Compound & Symmetry & System & Theory & Remark & Cell volume per atom [Å³/atom] & lab value \\
\hline
alpha-quartz-type gallium orthoarsenate & - & - & PET-MAD-S 1.6 (machine-learned potential) & - & 13.8 & volume = 13.63 Å³/atom (293 K, diffraction) \\
tetragonal BiMnNa & P4/nmm, no. 129 & -1.5% biaxial strain in the (110) plane & PBE & - & 25.2 & - \\
monoclinic TiZr2HfSi4 & Pm, no. 6 & -3% biaxial strain in the (001) plane & PET-OMAD-S (machine-learned potential) & - & 15.8 & - \\
tetragonal Hf2SrBaO6 & P4/mmm, no. 123 & -1.5% biaxial strain in the (110) plane & PET-OMAD-S (machine-learned potential) & - & 13.8 & - \\
rhombohedral Pb2Pt3TeS & R3m, no. 160 & -1.5% uniaxial strain along [0001] & PBE & - & 23.9 & - \\
BiAlO3 & R32 & - & PBEsol & - & 12.2 & - \\
tetragonal VSr2LuO6 & P4/mmm, no. 123 & - & PBE & - & 13.6 & - \\
monoclinic FeMoTi2 & P2/m, no. 10 & -1% uniaxial strain along [001] & EAM (force field) & doubtful: it relaxed to a cell whose proportions differ from the given one's by over 8% & 15.4 & - \\
orthorhombic GaTh & Pnma, no. 62 & +1.5% uniaxial strain along [001] & PBEsol & - & 24.8 & unstrained GaTh (Pnma): volume = 25.58 Å³/atom (diffraction) \\
K2HgZnAs2 & P-6m2 & - & PBEsol & - & 27.9 & - \\
rhombohedral ordered Cd0.5Zn0.5S & R3m, no. 160 & -1.5% biaxial strain in the (10-10) plane & Stillinger-Weber (force field) & - & 21.7 & - \\
trigonal ordered CdS0.25Se0.75 & P3m1, no. 156 & - & r2SCAN & - & 28.0 & - \\